First-principles data

1. VZn₃Ga₃ in #166: HSE06 (remark: doubtful: it includes the strain energy of another functional's geometry) formation energy -0.1 eV/atom
2. ordered Mg₀.₄Cd₀.₂Zn₀.₄O in #119: HSE06 lowest optical-branch frequency at the BZ center (negative for an imaginary mode) 72.14 cm^-1
3. Sn₆SeTe₅ in #12: HSE06 calculated energy band gap 0.2 eV
4. 2H-WSe₂: rev-vdW-DF2 (remark: without LO-TO splitting) highest phonon wavenumber at q = 0 (without LO–TO splitting) 299 cm^-1; vs experimental value: highest zone-centre phonon = 310 cm⁻¹ (resonant Raman scattering)
5. CaPdAg₄ in #216: HISS density of states N(E) averaged over approximately EF ± 0.2 eV 0.241 states/eV per atom
6. TaNi in #129: PET-OMat-S (machine-learned potential) lowest optical-branch frequency at the BZ center (negative for an imaginary mode) 135.4 cm^-1
7. ScAuGe in P63mc, +1% uniaxial strain along [11-20], other dimensions held: PBEsol (remark: doubtful) λe-ph 0.224, conduction-electron mean free path at room temperature 45.17 nm
8. Ru₃Pt₂Ni in #123, (100) biaxial strain, ε = +1.5%: r2SCAN length of lattice vector c 11.47 Å, D_calc 15.05 g/cm³, average distance from each atom to its closest neighbor 2.608 Å, d_min(Pt–first shell) 2.655 Å, longest center-to-vertex distance in the Pt coordination polyhedron 2.776 Å, ε⊥ (normal to the (100) plane) -1.160 %
9. CdHg₅S₂Se₄ in #1, (001) biaxial strain, ε = -1%: CAM-B3LYP calculated energy band gap 2.5 eV
10. Zr₂RuPd in #225: optB88-vdW density of states N(E) averaged over approximately EF ± 0.2 eV 0.853 states/eV per atom, mean magnitude of the group velocity on the Fermi surface 4.330 10⁵ m/s, Voigt–Reuss–Hill shear modulus 32.12 GPa, aggregate Young's modulus Y (VRH) 90.46 GPa, elastic modulus C11 188.7 GPa, elastic modulus C12 151.9 GPa
11. ScZn₂SbS₃O₃ in #1: AM05 (remark: doubtful: it includes the strain energy of another functional's geometry) E_mix (ref. ScZn₂SbO₆ and ScZn₂SbS₆, both R3) 49.74 meV/atom
12. γ′-Ni₃Al, uniaxial [001] strain of +2%: PBEsol calculated energy band gap 0.0 eV; vs experimental value: unstrained Ni3Al (Cu3Au type, Pm-3m): band gap = 0 eV (a metal, no gap)
13. ordered In₀.₅Al₀.₅P₀.₇₅As₀.₂₅ in #160, (0001) biaxial strain, ε = +1.5%: PBEsol ΔE vs. the undeformed cell 4.830 meV/atom, average in-plane stress (tensile positive) 2.158 GPa
14. Zr₂GaC in #160: r2SCAN formation energy -0.8 eV/atom
15. AgAlTe2 in P42/m: WC average volume per atom 33 Å³/atom; vs experimental value: AgAlTe2 (I-42d): volume = 29.31 Å³/atom (diffraction)
16. ZrSn2GeO8 in I-4: PBEsol electron band mass 0.28 m_0